Computed values

When Sc2AlN3 [Immm, orthorhombic] (at 2.5 GPa) is calculated with PBEsol (remark: without LO-TO splitting), the highest Γ-point phonon frequency is 632 cm^-1.
We ran SevenNet-l3i5 (machine-learned potential) on Si5CGe4 [R3m] and found that its atomic volume is 19.5 Å^3/atom.
When Hf6TeSe3 [Amm2, orthorhombic] is calculated with SCAN, the calculated Eg is 0.00 eV.
We ran rVV10 on Au4Se4Br3Cl [P1, triclinic] and found that its atomic volume is 28.1 Å^3/atom.
When Li2AuH5 [I4mm, tetragonal] is calculated with PBEsol (remark: doubtful: the cell is unstable against strain in DFT), the c11 is 64.34 GPa, the c12 is 9.59 GPa, the c13 is 16.02 GPa, the c33 is 43.17 GPa and the c44 is -52.03 GPa.
We ran PBEsol on BaPd2Sb [R-3m, rhombohedral] and found that its bulk modulus B is 62 GPa.
We ran PBEsol+DMFT on VB4 [C2/m, monoclinic] and found that its calculated Eg is 0.00 eV.
When 4H-zinc sulfide [P63mc, hexagonal] (+2.4% [11-20] uniaxial strain, lateral dimensions fixed) is calculated with HSE06, the calculated Eg is 3.29 eV. Measurements on unstrained ZnS (4H, P63mc) find a band gap of 3.85 eV.
We ran AM05 on Zr2TaRu6In3 [Cmmm, orthorhombic] (remark: doubtful: it includes the strain energy of another functional's geometry) and found that its ΔEf is -0.32 eV/atom.
We ran HSE06 on PbSi9 [Imm2, orthorhombic] (remark: doubtful) and found that its calculated Eg is 0.29 eV.
When NiAgBi4 [P4/mmm, tetragonal] is calculated with PBEsol+DMFT, the calculated Eg is 0.00 eV.
When RbScO2 [I-42d, tetragonal] (at 3 GPa) is calculated with PBEsol, the low-frequency dielectric constant is 8.3.
When Hf3ZrO8 [P-4m2, tetragonal] is calculated with PBE0-1/3, the calculated minimum direct band gap is 7.619 eV.
We ran rVV10 on GeVTe3 [R-3] (on the lattice of GeCrTe3) and found that its lowest zone-centre optic mode frequency (negative when imaginary) is -140.5 cm^-1.
When Sr2Ir2GaGe [P4mm, tetragonal] is calculated with PET-OMAD-S (machine-learned potential), the G_VRH is 37.10 GPa, the VRH Young's modulus is 88.99 GPa, the c11 is 133.1 GPa, the c12 is 33.03 GPa, the c13 is 28.03 GPa and the c33 is 49.91 GPa.
When In4Ga2As3Sb3 [P3m1] (-0.5% uniaxial strain along [1-100]) is calculated with r2SCAN, the calculated Eg is 0.00 eV.
When RbKLiP [P63mc] is calculated with PBEsol, the atomic volume is 31.6 Å^3/atom.
When Na2PbI4 [Cmmm, orthorhombic] is calculated with DD-RSH-CAM, the calculated Eg is 4.42 eV.
We ran HSE06 on W3MoN4 [P3m1] and found that its calculated Eg is 0.00 eV.
When chalcopyrite zinc germanium arsenide (-3% [100] uniaxial strain, lateral dimensions fixed) is calculated with evGW0@r2SCAN, the calculated minimum direct band gap is 1.325 eV. In the lab, unstrained ZnGeAs2 (I-42d) shows a band gap of 1.15 eV.
When TaNbBi2 [Pmm2, orthorhombic] is calculated with PBEsol, the ΔEf is 0.37 eV/atom.
When AgCuGa2Se4 [I-4] (at 6 GPa) is calculated with HISS, the calculated minimum direct band gap is 2.179 eV.
We ran PBEsol on W2Ru3Cu3 [Amm2] and found that its atomic volume is 13.2 Å^3/atom.
When Bi3SbSi2O10 [P1, triclinic] is calculated with r2SCAN, the average electron effective mass is 0.49 m_0.
When PbMg3SeTe3 [Pmm2, orthorhombic] is calculated with DD-r2SCANH, the calculated minimum direct band gap is 2.953 eV.
When In4BSb5 [Imm2, orthorhombic] (+1% (001) biaxial strain, out-of-plane dimension fixed) is calculated with HSE03, the calculated Eg is 0.00 eV.
When Y4MoAl3 [I4/mmm, tetragonal] (in the Sc4MoAl3 lattice) is calculated with HISS, the calculated Eg is 0.00 eV.
We ran PBEsol on Ti6AlSi [P-6m2, hexagonal] (remark: without LO-TO splitting) and found that its highest Γ-point phonon frequency is 332 cm^-1.
When manganese aluminum [Pm-3m, cubic] (-1.6% isotropic strain within the (110) plane) is calculated with rSCAN, the DOS within ~0.2 eV of EF is 0.463 states/eV per atom, the mean Fermi velocity ⟨vF⟩ is 5.845 10⁵ m/s, the spin polarization ratio near the Fermi energy is -47.61 % and the highest spin magnetic moment among all atomic sites is 3.440 Bohr magnetons. Experimentally, unstrained MnAl (τ, P4/mmm) has an ordered moment of 1.94 μB (for Mn).
When hafnium titanate [I41/amd, tetragonal] is calculated with HSE06+BSE, the Eb (lowest direct exciton) is 0.497 eV and the RI at 589 nm (incl. excitons) is 2.228. In experiments on HfTiO4 (orthorhombic, Pbcn), the refractive index is 2.08 (film, at 550 nm, as deposited, XPS Hf:Ti 0.48:0.52).
When Mg6ZnO7 [I4/mmm, tetragonal] (+0.8% isotropic strain within the (110) plane) is calculated with rigid-ion Morse (force field), the strain energy Es is 1.190 meV/atom and the ⟨σ∥⟩ (tension positive) is 2.469 GPa.
We ran HISS on ScTiW [Imma, orthorhombic] and found that its DOS within ~0.2 eV of EF is 1.054 states/eV per atom.